{"compound": "MgLa2GeO6", "space_group": "R-3", "system": "C substituting for O, 8.33% C", "method": "r²SCAN", "remark": "doubtful", "computed largest energy gap near the Fermi level [eV]": 1.288}
{"compound": "1T-HfS2", "space_group": "P-3m1, #164", "system": "Li on the Hf site (Li_Hf), 1 in 9", "experiment": "undoped HfS2 (P-3m1): band gap 2.02 eV (300 K, transmittance and thermoreflectance)", "method": "GGA-PBEsol", "remark": "doubtful: the moment doesn't fit the electron count, so bands are partly filled on this k-mesh", "computed largest energy gap near the Fermi level [eV]": 0.970, "computed E_LUMO − E_HOMO [eV]": 0.000}
{"compound": "GeSe2", "space_group": "I-42d, #122", "experiment": "GeSe2 (amorphous): optical gap 2.2 eV (optical absorption)", "method": "GW (G₀W₀@PBEsol)", "computed largest energy gap near the Fermi level [eV]": 2.431, "computed E_LUMO − E_HOMO [eV]": 2.431}
{"compound": "InGa3P3As", "space_group": "Amm2", "method": "rev-vdW-DF2", "computed largest energy gap near the Fermi level [eV]": 0.718, "computed E_LUMO − E_HOMO [eV]": 0.718}
{"compound": "K2AgSb", "space_group": "Cmcm, #63", "system": "Se on the Sb site (Se_Sb), 25% Se", "method": "r²SCAN", "computed largest energy gap near the Fermi level [eV]": 1.234, "computed E_LUMO − E_HOMO [eV]": 0.000}
{"compound": "NaAgGa2S4", "space_group": "I-4, #82", "system": "neutral S-on-Ag antisite (S_Ag), 32-atom cell", "method": "optPBE-vdW", "computed largest energy gap near the Fermi level [eV]": 0.946, "computed E_LUMO − E_HOMO [eV]": 0.407}
{"compound": "MgZn7SSe7", "space_group": "Cm", "system": "neutral S interstitial, 32-atom cell", "method": "HSE", "computed largest energy gap near the Fermi level [eV]": 2.419, "computed E_LUMO − E_HOMO [eV]": 2.419}
{"compound": "chalcopyrite CuGaS2", "space_group": "I-42d", "system": "Sb substituting for Cu, 1 in 8", "experiment": "undoped CuGaS2 (chalcopyrite, I-42d): band gap 2.44 eV", "method": "HSE", "computed largest energy gap near the Fermi level [eV]": 1.747, "computed E_LUMO − E_HOMO [eV]": 1.747}
{"compound": "herzenbergite (SnS)", "system": "Re substituting for Sn, 1 in 16", "experiment": "undoped SnS (orthorhombic (GeS-type, Pnma)): band gap 1.09 eV (single crystal, 300 K, optical absorption)", "method": "r²SCAN", "computed largest energy gap near the Fermi level [eV]": 0.213, "computed E_LUMO − E_HOMO [eV]": 0.213}
{"compound": "CsK2Sb", "space_group": "Fm-3m", "experiment": "band gap 1.0 eV (cubic, p-type photocathode)", "method": "DD-r2SCANH", "computed largest energy gap near the Fermi level [eV]": 2.048, "computed E_LUMO − E_HOMO [eV]": 2.048}
{"compound": "BaYAgTe3", "space_group": "Cmcm, #63", "method": "DD-r2SCANH", "computed largest energy gap near the Fermi level [eV]": 1.776, "computed E_LUMO − E_HOMO [eV]": 1.776}
{"compound": "Li5HF4", "space_group": "R-3m", "system": "neutral Li vacancy (site 2 of 3), 40-atom cell", "method": "TASK", "computed largest energy gap near the Fermi level [eV]": 7.396, "computed E_LUMO − E_HOMO [eV]": 0.000}
{"compound": "K4BaU3O12", "space_group": "Im-3m, #229", "system": "Pu on the U site (Pu_U), 1 in 6", "method": "PBEsol+SOC", "remark": "doubtful: the moment doesn't fit the electron count, so bands are partly filled on this k-mesh", "computed largest energy gap near the Fermi level [eV]": 0.610, "computed E_LUMO − E_HOMO [eV]": 0.017}
{"compound": "thortveitite-type In2Ge2O7", "space_group": "C2/m, #12", "system": "Re on the In site (Re_In), 1 in 6", "experiment": "undoped In2Ge2O7 (C2/m): band gap 4.43 eV", "method": "mTASK", "remark": "doubtful: the moment doesn't fit the electron count, so bands are partly filled on this k-mesh", "computed largest energy gap near the Fermi level [eV]": 2.224, "computed E_LUMO − E_HOMO [eV]": 0.000}
{"compound": "Cd2HfSnO6", "space_group": "R3, #146", "system": "Bi on the Sn site (Bi_Sn), 1 in 4", "method": "optPBE-vdW", "computed largest energy gap near the Fermi level [eV]": 0.796, "computed E_LUMO − E_HOMO [eV]": 0.000}
{"compound": "Ga2Al2BAs5", "space_group": "Cm, #8", "system": "neutral interstitial B (B_i), 30-atom cell", "method": "HSE", "computed largest energy gap near the Fermi level [eV]": 1.101, "computed E_LUMO − E_HOMO [eV]": 0.000}